Simulation summary

WPt2 in Immm, #71, P = 4 GPa by HISS => lowest optical phonon at the zone centre (negative if imaginary) 121.2 cm⁻¹
scandium monoselenide in P63mc, #186 by r2SCAN => volume 27.3 Å³ per atom [measured: ScSe (Fm-3m): volume = 20.09 Å³/atom (diffraction)]
RbSr2O6At in R-3 by r2SCAN+D3(BJ)-ATM (remark: without LO-TO splitting) => highest zone-center phonon frequency 663 cm⁻¹
GeHfO3 in P21/m, #11 by PBEsol => volume 13.3 Å³ per atom
TiRe2Mo in Fm-3m, #225 by PET-OMat-S (machine-learned potential) => volume 15.3 Å³ per atom
Hg3PbSe4 in P-43m, #215 by PBEsol => birefringence (extraordinary less ordinary index) 0.000
GeSSe in I212121 by r2SCAN (remark: doubtful) => hole mass (harmonic mean over directions) 1.309 m_e
MgTa2O6 in Amm2 by r2SCAN => formation energy -2.90 eV per atom
AuCuAsO4 in I-4 by HSE06 => density of states within about 0.2 eV of the Fermi level 0.377 states/eV per atom
hexagonal gallium(III) sulfide, -2% equibiaxial strain in (0001) by HSE06 => calculated band gap 2.96 eV [measured: unstrained Ga2S3 (monoclinic, Cc): band gap = 3.05 eV (single crystal, 300 K, thermoreflectance)]
Be5Ti in P6/mmm, #191, keeping the Be5Hf lattice by PBEsol => resistivity at 300 K 30.0 μΩ cm
hcp copper by SCAN => density of states within about 0.2 eV of the Fermi level 0.309 states/eV per atom, mean Fermi velocity 10.41 10⁵ m/s
Ag2Cu2Sn in I4mm, #107 by HSE06 => density of states within about 0.2 eV of the Fermi level 0.241 states/eV per atom
Ba2SrPbSe4 in P2/m, #10, +1.5% equibiaxial strain in (001) by r2SCAN => calculated band gap 2.57 eV
Rb3AgTe in P63/m, #176 by HSE12s (remark: without LO-TO splitting) => highest zone-center phonon frequency 184 cm⁻¹
GaSeS in Pmna by PET-MAD-S 1.6 (machine-learned potential) => shear modulus (Hill average) 14.85 GPa, Young's modulus (Hill average) 38.16 GPa, Poisson's ratio (Hill average) 0.285, longitudinal speed of sound in a polycrystal 3.453 km/s, transverse speed of sound in a polycrystal 1.893 km/s, elastic Debye temperature 217.4 K
TiO3 in P63/mmc, #194 by PBEsol => density of states within about 0.2 eV of the Fermi level 0.267 states/eV per atom
In4As3Sb in R3m, #160, -0.5% equibiaxial strain in (0001) by N12 => volume 29.5 Å³ per atom
HgZn3S2Se2 in Pm, #6, +1% [100] uniaxial strain by Stillinger-Weber (force field) (remark: without LO-TO splitting) => highest zone-center phonon frequency 436 cm⁻¹
Lu2C3N6 in R-3c, #167, +1.6% [1-100] uniaxial strain, lateral dimensions fixed by r2SCAN => calculated band gap 4.48 eV
B4P2AsSb in P-4m2 by LDA => hole mass (harmonic mean over directions) 0.255 m_e
Sb2S2Te in R-3m, #166 by TASK => hole mass (harmonic mean over directions) 0.440 m_e
LaY4Cu in P4/mmm, #123, keeping the LaY4Ag lattice by HSE06 => density of states within about 0.2 eV of the Fermi level 1.225 states/eV per atom
LaIrGa3 in I4mm, #107 by vdW-DF2 => calculated band gap 0.00 eV
RbK4CuSb2 in R-3m, #166 by r2SCAN => lowest optical phonon at the zone centre (negative if imaginary) 38.77 cm⁻¹
Ag2SnH6 in P-3m1 by r2SCAN => lowest optical phonon at the zone centre (negative if imaginary) -265.2 cm⁻¹
BaSrHfNbO6 in F-43m, #216 by r2SCAN => volume 13.9 Å³ per atom
monoclinic GeAs in C2/m by PBEsol+D3(BJ) (remark: doubtful: it includes the strain energy of another functional's geometry) => formation energy 0.01 eV per atom
lead sulfide in P21/m, #11, P = 6 GPa by HSE06 => lowest optical phonon at the zone centre (negative if imaginary) 37.52 cm⁻¹
SrCO3 in R3m, +2% uniaxial strain along [1-100] by r2SCAN => static dielectric constant 8.2 [measured: unstrained SrCO3 (Pnma): static permittivity = 8.85 (powder, 298 K, dielectric measurement at 200 kHz)]
body-centered cubic niobium, +0.75% [001] uniaxial strain by PET-MAD-S 1.6 (machine-learned potential) => energy relative to the unstrained cell 0.159 meV/atom, uniaxial stress, positive in tension 0.464 GPa
WMo2S5Te in Cm by LDA => calculated band gap 0.72 eV